BN2H7 (Pbcn): theory against experiment

Volume: calculated: r2SCAN+rVV10 7.27 Å³/atom | lab: 7.82 Å³/atom (95 K, diffraction)